Calculated properties

We ran PBEsol on BaPd2In3 [Cmcm, #63] and found that its Allen–Dynes logarithmic average frequency is 8.7 meV, its clean-limit London penetration depth is 67 nm, its intrinsic coherence length ξ0 is 1678 nm and its electron–phonon coupling constant times mean square phonon energy is 51 meV². When CuHg2GaS4 [I-4] is calculated with r²SCAN, the density is 6.26 g cm⁻³, the energy above the lowest-energy combination of other phases is 17 meV per atom and the cohesive energy Ec is 2.89 eV atom⁻¹. We ran r²SCAN+U on Na4Cu3FeO8 [C2/m, #12] and found that its density is 4.44 g cm⁻³, its energy above the lowest-energy combination of other phases is 28 meV per atom and its density of states at the Fermi energy is 0.21 per eV per atom. We ran r²SCAN on a Mn3Pd7(30-1) slab [C2/m, #12] and found that its surface energy σ is 1.71 J/m^2. When an AgZn6Ga6(011) slab [Immm, #71] is calculated with r²SCAN (remark: perhaps lowered by a distortion), the surface energy σ is 0.44 J/m^2. When Mn3Co4Ge [Im-3m] is calculated with r²SCAN, the net magnetization is 1.63 μ_B/atom. When a MnZr2Se4(31-1) slab [C2/m, #12] is calculated with r²SCAN, the surface energy σ is 0.55 J/m^2. When InGeTe3 [R-3, #148] (temperature: 300) is calculated with r²SCAN+rVV10, the lattice thermal conductivity along the most conductive direction at 300 K (dispersion-corrected r2SCAN) is 2.3 W/(m·K), the Tr(κL)/3 of the isotopically pure material at 300 K (BTE, r2SCAN functional) is 1.79 W/(m·K), the Γ_4ph/Γ_total of heat-carrying phonons at 300 K (r2SCAN, BTE) is 6.4 %, the mean free path above which phonons carry half of the heat at 300 K (Boltzmann transport, r²SCAN) is 37.6 nm, the phononic thermal conductivity κph parallel to the crystallographic a axis at 300 K from the BTE at the r2SCAN level is 2.31 W/(m·K) and the b-axis κl at T = 300 K obtained by solving the BTE with the r²SCAN functional is 2.31 W/(m·K). In experiments on InGeTe3 (R-3), the thermal conductivity is 0.75 W/(m K) (polycrystal, 95% dense, 295 K, laser flash). When Pt7CdSi2 [I4/mmm, #139] is calculated with isotropic Eliashberg theory in r²SCAN, the isotropic Eliashberg Tc (r2SCAN) is 0.0 K. When FeAl [P4/mmm] is calculated with r²SCAN, the density is 5.46 g cm⁻³, the energy above the lowest-energy combination of other phases is 47 meV per atom, the cohesive energy Ec is 4.33 eV atom⁻¹ and the density of states at the Fermi energy is 0.50 per eV per atom. When FeAl (Pm-3m) is measured, the density is 5.56 g/cm³. We ran r²SCAN+DMFT at 600 K with a fixed double counting on tetragonal Fe3B [I-4] (double counting: fixed, bands: r2scan, kelvin: 600) and found that its relative change in resistivity for a tenfold reduction in the assumed scattering rate is 7 % and its κe(600 K) from paramagnetic DMFT is 15.9 W/(m·K). When BaPd2Zn2 [I4/mmm, #139] is calculated with r²SCAN, the density is 7.54 g cm⁻³, the energy above the lowest-energy combination of other phases is 58 meV per atom, the cohesive energy Ec is 3.16 eV atom⁻¹ and the density of states at the Fermi energy is 0.34 per eV per atom.